crystal & space group & case & functional & result & measured \\
\hline
wurtzite MgTe & - & - & r2SCAN+rVV10 & lowest Γ-point optical vibrational wavenumber 40 cm^-1; highest Γ-point phonon frequency including LO–TO splitting 291 cm^-1; mean polar phonon frequency 241 cm^-1 & - \\
Na4LiMg2AlF12 & P-1 & - & r2SCAN meta-GGA & static dielectric constant κ 7.3 & - \\
Tl$_2$SrI$_4$ & No. 139 & - & HSE06 hybrid DFT & calculated VBM–CBM gap 2.76 eV & - \\
Te$_2$ICl & No. 12 & - & HSE06+D3 & ΔE$_f$ -0.22 eV per atom & - \\
LiHF$_2$ & No. 119 & - & HSE06 hybrid DFT & ΔE$_f$ -2.39 eV per atom & LiHF2 (R-3m): formation enthalpy -945.3 kJ/mol (298 K) \\
Mg$_2$GaTaO$_6$ & No. 146 & - & r2SCAN meta-GGA & r2SCAN high-frequency relative permittivity 3.77 & - \\
NeRh$_4$P$_{12}$ & No. 204 & - & r2SCAN meta-GGA & calculated VBM–CBM gap 0.00 eV & - \\
Sr2C2I & C2/c & - & r2SCAN meta-GGA & magnetic moment 0.00 μ_B/atom & - \\
Ba$_2$AgF$_7$ & No. 2 & - & r2SCAN+rVV10 & ΔE$_f$ -3.01 eV per atom & - \\
Li$_2$Pd$_2$H & No. 123 & - & HSE06, intrinsic part, bands filled at 300 K & σ$_{SH}$ (HSE06) 69 ħ/e S/cm; σ$_{SH}$ (HSE06, spin ∥ spin current) 39 ħ/e S/cm & - \\
ScCu$_4$Zn & No. 216 & - & GGA-PBE & magnetic moment 0.00 μ_B/atom & - \\
La3BiN & Pm-3m & - & r2SCAN meta-GGA & ΔE$_f$ -1.14 eV per atom & - \\
La$_3$Sn & No. 221 & - & r2SCAN+rVV10 & calculated density 7.07 g/cm^3; energy relative to competing phases -21 meV atom⁻¹; E$_{coh}$ 4.62 eV per atom; total density of states (TDOS) at E$_F$ 1.26 per eV per atom & - \\
BaN$_2$ & No. 15 & wavelength: 633, thickness: 10 & r2SCAN+rVV10, from the optical spectrum & intraband plasma frequency 3.71 eV & - \\
CsTaB2O6 & Amm2 & - & r2SCAN meta-GGA & V/N 14.6 Å³/atom & CsTaB2O6 (Pmn21): volume 14.41 Å³/atom (diffraction) \\
MgBeW2N4 & R3m & - & B3LYP & V/N 9.5 Å³/atom & - \\
CdZr(BO3)2 & R-3 & - & r2SCAN+rVV10 & calculated density 4.91 g/cm^3; energy relative to competing phases 7 meV atom⁻¹; E$_{coh}$ 6.45 eV per atom & - \\
beta-CaGe$_2$ & - & - & r2SCAN meta-GGA & magnetic moment 0.00 μ_B/atom & - \\
TlScSe$_2$ & No. 166 & temperature: 600, bands: hse06, carriers: electrons, doping: 19 & AMSET without the carriers' screening of phonons (r2SCAN's bands fitted to HSE06's, with spin-orbit coupling) & μ$_n$ at 600 K from AMSET 7 cm2/V·s; electron mobility μ$_e$ at 600 K along the second-highest-mobility axis (AMSET) 7 cm2/V·s; fraction of electron scattering due to polar phonons in the pure crystal at 600 K 94 %; inverse electron lifetime due to polar phonons in the impurity-free crystal at 600 K 269.2 per ps; electron mobility at n = 10¹⁹ cm⁻³ and 600 K (AMSET) 7 cm2/V·s; electrical conductivity σ calculated with AMSET for 10¹⁹ cm⁻³ electron doping at 600 K 11 S/cm & - \\
CsBaAuHg$_3$ & No. 156 & - & GGA-PBEsol & electron-phonon resistivity at 300 K 89.5 μΩ-cm & - \\
ThIrSb & Pnma & - & r2SCAN meta-GGA & calculated density 13.22 g/cm^3; energy relative to competing phases 67 meV atom⁻¹; E$_{coh}$ 6.19 eV per atom; total density of states (TDOS) at E$_F$ 0.15 per eV per atom & - \\
La$_3$InS$_6$ & No. 34 & - & r2SCAN meta-GGA & energy relative to competing phases -8 meV atom⁻¹ & - \\
HfTiOs$_2$ & No. 123 & - & r2SCAN meta-GGA & calculated density 15.85 g/cm^3; energy relative to competing phases 50 meV atom⁻¹; E$_{coh}$ 7.56 eV per atom; total density of states (TDOS) at E$_F$ 0.16 per eV per atom & - \\
ReB2-type OsB$_2$ & - & - & HSE06+D3 & V/N 8.7 Å³/atom & OsB2 (Pmmn): volume 9.18 Å³/atom (diffraction) \\